DFT results

formula	symmetry	case	functional	remark	result	experiment
cubic TiSiO4	F-43m	aluminum replacing silicon (Al_Si), Al doping level: 25%	r2SCAN	-	net spin moment of the cell 1 μB; largest spin moment on one atom 0.100 μB	-
GaSe	-	two-dimensional structure	LDA	-	calculated band gap 1.8 eV	-
NaZnP	P4/nmm	(100) surface, 12.0 Å film	PBE+D3	-	calculated smallest direct gap 0.863 eV	-
rhombohedral ZnAl3C3	R3m	-	LDA	-	calculated band gap 0.0 eV	-
(110)-oriented cubic TaC surface	-	t_film = 4.8 Å	PBE	-	calculated band gap 0.0 eV	-
rhombohedral ScGeBiTe4	R3m	two-dimensional structure, 1-layer-thick film	LDA	-	calculated smallest direct gap 0.883 eV	-
GeSiN2O	-	film with its surfaces parallel to the (100) planes, ≈10-Å-thick layer with the outermost N substituted by Sb, indices in the ordered crystal's lattice basis	PBEsol	-	electron affinity 3.4 eV	-
(11-20)-oriented rhombohedral PbSnSTe surface	R3m	t_film = 8.8 Å	LDA	-	surface energy 0.4 J/m2	-
WSeTe	-	two-dimensional structure	r2SCAN	doubtful	electron affinity 3.3 eV	-
(100)-oriented tetragonal ordered InAs0.6Sb0.4 surface	I-4m2	t_film = 8.9 Å	PBEsol	-	surface energy 0.5 J/m2	-
trigonal ordered Ge0.875Si0.125	P3m1	-	PBEsol	-	lattice constant a 3.990 Å; lattice constant c 13.08 Å	-
(001)-oriented rock-salt GaN surface	Fm-3m	t_film = 6.4 Å	PET-OMat-S (machine-learned potential)	-	surface energy 0.8 J/m2	-
Co4Pd3	-	(100) film, about 10 Å thick ({211} on the underlying cubic axes), with Pt for the outermost Pd	PBEsol	-	mean distance to the nearest neighbour 2.463 Å; height between the outermost atoms 9.717 Å; distance from a replaced site to the nearest atom of the rest of the film 2.559 Å	-
(10-10)-oriented α-NaS surface	P-62m	t_film = 17.6 Å	PBE	-	electron affinity 3.4 eV	-
Ba2IrO4	-	film with its surfaces parallel to the (001) planes, ≈13-Å-thick layer with the outermost Ba substituted by Sr, indices in the ordered crystal's lattice basis	LDA	-	density of states within about 0.2 eV of the Fermi level 0.542 states/eV per atom	-
(100)-oriented tetragonal IrCuAl4 surface	I422	t_film = 12.1 Å	r2SCAN	-	density of states within about 0.2 eV of the Fermi level 0.367 states/eV per atom	-
Zn6S3SeTe2	Pmm2	neutral Li interstitial, 24-atom cell, from the pure elements	revPBE+D3(BJ)	-	defect formation energy 0.6 eV	-
trigonal HfTi2N3	P-3m1	neutral hafnium monovacancy (V_Hf), 48-atom supercell	PBEsol	-	mean outward shift of the defect site's first shell of neighbours 0.057 Å; largest shift of a host atom 0.086 Å	-
(0001)-oriented rhombohedral Rh2S3 surface	R-3c	t_film = 10.6 Å	LAK	-	electron affinity 4.8 eV	-
rhombohedral ordered Mg0.5Zn0.5O	R-3m	-	PBE	-	calculated band gap 2.4 eV	Mg0.5Zn0.5O (alloy, P63mc): band gap = 4.5 eV (film)
(010)-oriented orthorhombic InSe surface	Pnnm	t_film = 5.5 Å	PBEsol	-	mean distance to the nearest neighbour 2.750 Å; distance between the film's outermost nuclei 3.054 Å; shortest distance between two atoms 2.750 Å	-
CuCl	-	film with its surfaces parallel to the (110) planes, ~9 Å thick, outermost Cl replaced by Br	PBE+D3(BJ)	-	calculated band gap 1.1 eV	-
rhombohedral ordered Sc0.4In0.2Al0.4N	R3m	neutral aluminum-on-indium antisite defect (Al_In), 40-atom supercell, elemental reference states	SevenNet-l3i5+D3(BJ) (machine-learned potential)	-	defect formation energy -2.8 eV	-
rock-salt NbC	-	neutral carbon monovacancy (V_C), C-rich environment, 54 atoms per supercell	PBE	doubtful	defect formation energy 0.0 eV	-